Calculated properties

Task: estimate the HSE06 result for Cs2NaBiBr6 in Fm-3m.
Answer: theoretical band gap 3.87 eV

Q: What does DD-RSH-CAM give for KNa2BP2 in #12?
A: The theoretical band gap is 3.31 eV.

Task: estimate the r2SCAN result for Y2CdS4 thiospinel (temperature: 300).
Answer: lattice thermal conductivity in its best direction at 300 K by the Boltzmann equation in r2SCAN 6.03 W/(m K), mean lattice thermal conductivity with one isotope of each element at 300 K by the Boltzmann equation in r2SCAN 6.05 W/(m K), share of the heat-carrying phonons' scattering that is by four-phonon collisions at 300 K by the Boltzmann equation in r2SCAN 8 %, free path beyond which half of the heat is carried at 300 K by the Boltzmann equation in r2SCAN 163.4 nm, lattice thermal conductivity along a at 300 K by the Boltzmann equation in r2SCAN 6.03 W/(m K) and lattice thermal conductivity along b at 300 K by the Boltzmann equation in r2SCAN 6.03 W/(m K)

Q: What does r2SCAN give for KIn(CO3)2 in #148?
A: The density is 3.45 g/cm³, the energy above competing phases is -93 meV/atom and the cohesive energy is 5.30 eV/atom.

Q: What does the Wannier-Mott model (on r²SCAN's masses and permittivity) give for Hg2In4SeS7 in #160?
A: The radius of the exciton by the Wannier-Mott model is 60.9 Å and the binding energy of the exciton by the Wannier-Mott model is 0.015 eV.

Q: What does r2SCAN give for ReZn in #194?
A: The formation energy is 0.10 eV per atom.

Task: estimate the PBEsol result for AlB2-type ZrB2 in P6/mmm.
Answer: phonon-limited resistivity at 300 K 4.8 μΩ cm
Experimentally, it has a resistivity of 10 μΩ cm (AlB2-type hexagonal, ceramic, 300 K, four-probe ac resistivity).

Q: What does PBE give for YBi3Te4 in #221?
A: The density is 7.53 g/cm³, the energy above competing phases is 254 meV/atom, the cohesive energy is 3.01 eV/atom and the states at Fermi level is 0.77 per eV per atom.

Task: estimate the phonons alone in PBEsol, at 300 K result for ScAl2Si2 in #164.
Answer: mean free path of electrons at 300 K 10.9 nm

Q: What does phonons alone in r²SCAN, at 300 K give for TiSiAs in #129?
A: The mean free path of electrons at 300 K in r2SCAN is 7.5 nm.

Task: estimate the r2SCAN result for MgGe(PO4)2 in #12.
Answer: volume 10.5 Å³ per atom

Task: estimate the r²SCAN+rVV10 result for LiBe2F5 in #15.
Answer: lowest optical vibration 34 cm⁻¹, highest vibration at Γ, with the longitudinal shift 1031 cm⁻¹, total width of the hyperbolic ranges 441 cm⁻¹ and lowest polar vibration 321 cm⁻¹